According to RPBE, a sheet of FeVCl₆ has a net spin moment of 0.38 μ_B/atom.
According to r2SCAN meta-GGA, Zn₃S₂Se (P3m1) (P3m1 ordering, 33% unlike pairs) has a volume of 20.6 Å3/atom.
At the DFT (PBE) level, 10H-ZnS (biaxially strained by -1.5% in the (101̄0) plane) shows an effective mass of electrons of 0.17 mₑ. Experiment gives unstrained ZnS (F-43m) an electron mass of 0.2 m_e (infrared cyclotron resonance in pulsed fields).
According to PW91, WNbTa₂O₈ (P2/m) has a near-Fermi-level density of states (DOS, window half-width ≈ 0.4 eV) of 0.456 states/eV per atom.
According to PBE0, ScKBr₄ (Cmmm) has a calculated minimum direct band gap of 4.525 eV.
According to PET-OMat-S (machine-learned potential), NiPtGeSi (P4mm) (biaxially strained by +3% in the (010) plane) has a volume of 14.3 Å3/atom.
According to DFT-LDA, SnZn₂Li₆Pt₆Ge (Fmm2) has a near-Fermi-level density of states (DOS, window half-width ≈ 0.4 eV) of 0.394 states/eV per atom.
At the TPSS level, Hf2MoWSi8 (C222) (remark: doubtful: it includes the strain energy of another functional's geometry) shows a formation energy from the elements of -0.46 eV atom⁻¹.
According to HSE06 hybrid DFT, cubic antiperovskite Ca3GeO (Pm-3m) has a calculated minimum direct band gap of 0.606 eV. Experimentally, Ca3GeO (Imma) has an optical gap of 0.8 eV (from a Tauc plot for a direct gap, at room temperature, by diffuse reflectance, on a pressed powder).
According to HSE06@PBE, MgNaF₃ (Cmcm) (initial space group Cmcm) has a calculated minimum direct band gap of 9.181 eV.
According to DFT (PBEsol), Cu₂BiPS₂ (I4/mmm) has a volume of 20.2 Å3/atom.
At the LAK level, Sr2CdWO6 (Imm2) (remark: doubtful) shows a harmonic average of the effective mass of holes over crystal directions of 0.672 mₑ.
According to DFT (PBE), alpha-Zr (under uniaxial strain of +1% in the [0001] direction) has a near-Fermi-level density of states (DOS, window half-width ≈ 0.2 eV) of 1.048 states/eV per atom, an avg. Fermi velocity v_F of 2.835 10⁵ m/s, a strain energy of 0.712 meV/atom and a uniaxial normal stress (compression negative) of 1.142 GPa.
According to DFT (PBEsol), hexagonal Gd₂O₃ (P3̄m1) (under uniaxial strain of -1.5% in the [11̄00] direction) has a lowest ω_opt(Γ) (< 0 if imaginary) of 102.9 cm-1.
According to r2SCAN meta-GGA, MoWO₅ (Amm2) (under biaxial strain of +3.6% in the (001) plane, other dimensions fixed) has a near-Fermi-level density of states (DOS, window half-width ≈ 0.2 eV) of 0.382 states/eV per atom, a strain energy of 57.93 meV/atom and an average in-plane stress (σ_xx + σ_yy)/2 (tensile > 0) of 18.16 GPa.
According to GFN1-xTB (tight binding), Ga₆N₅P (Cm) has an isotropic shear modulus μ (Hill approximation) of 45.42 GPa and a Young's modulus E in the Hill approximation of 115.9 GPa.
According to DFT (PBE), W2NbGeSi5 (Cm) has a mean bond length between the Nb site and its 10 nearest neighbours of 2.684 Å.
At the DFT (PBEsol) level, IrTaO₄ (P2₁/c) (remark: doubtful: the gap is so narrow that the bands may be inverted) shows an effective mass of electrons of 0.99 mₑ.
At the r2SCAN meta-GGA level, ZnMg₂O₃ (P3̄m1) shows a lowest ω_opt(Γ) (< 0 if imaginary) of 142.0 cm-1, an average high-frequency dielectric constant of 3.457, a n_∞ (orientational average) of 1.859 and a linear birefringence (e-ray index minus o-ray index) of -0.019.
At the DFT-LDA level, GaAl₂InS₆ (R3) shows an effective mass of electrons of 0.16 mₑ.
According to SevenNet-l3i5 (machine-learned potential), In₅AlN₆ (P31m) has a volume of 15.1 Å3/atom.
According to PET-MAD-S 1.6+D3(BJ) (machine-learned potential), Zr₃BaO₆ (R32) (10 GPa) has a volume of 12.9 Å3/atom.
At the DFT (PBE) level, B₆P₃AsSb₂ (Pm) shows a calculated minimum direct band gap of 0.608 eV.
At the PW91+SOC level, Sn2CSi (P3m1) shows a near-Fermi-level density of states (DOS, window half-width ≈ 0.2 eV) of 0.167 states/eV per atom and an avg. Fermi velocity v_F of 3.285 10⁵ m/s.